Calculated properties

GGA-PBEsol gives tetragonal Mn2FeAl3 [P4/mmm] a computed energy band gap of 0.00 eV.
r²SCAN+D3(BJ)-ATM predicts that tetragonal CaCdSi [P4/nmm] has a cell volume per atom of 22.8 Å³/atom.
SOGGA gives tetragonal Li2TlGaSe4 [I-4] (remark: doubtful: it includes the strain energy of another functional's geometry) a formation energy of -0.70 eV/atom.
MGGAC gives B4P2AsSb [P-4m2] a conduction-band effective mass of 0.32 m0.
r²SCAN predicts that Cr4In [I4/m] has a formation energy of 0.48 eV/atom.
TM predicts that cubic Cd3GeN [Pm-3m] (in the Mg3GeN lattice) has a D(E) averaged from about 0.2 eV below to about 0.2 eV above E_F of 0.397 states/eV per atom.
r²SCAN predicts that ScInN2 [Pmmn] (at 4 GPa) has a lattice parameter along the a axis of 3.240 Å, a unit-cell edge length b of 4.566 Å, a cell parameter along the c axis of 6.406 Å, a ρ of 6.580 g cm⁻³, a mean nearest-neighbor separation of 2.244 Å and a shortest center-to-vertex distance in the N coordination polyhedron of 2.214 Å.
GGA-PBEsol gives tetragonal LiAlSe2 [I-42d] a computed direct band gap of 2.906 eV. Experimentally, LiAlSe2 (Pna21) has a band gap of 3.6 eV (powder, optical band gap).
HSE predicts that BaSrZnSeO6 [F-43m] has a maximum phonon frequency at Γ (simulation cell) of 729.4 1/cm.
HSE12s predicts that orthorhombic Sc6AlN7 [Immm] (-0.8% isotropic strain within the (001) plane) has a cell volume per atom of 10.7 Å³/atom.
BEEF-vdW gives cubic LiYPdSn [F-43m] a Voigt–Reuss–Hill shear modulus of 38.23 GPa, a Hill-averaged Young's modulus of 98.64 GPa, a C11 of 113.7 GPa, a C12 of 60.65 GPa and a C44 of 48.85 GPa.
HSE predicts that cubic V3Zn [Pm-3n] (in the V3Au lattice) has a net magnetization of 0.71 μB per atom.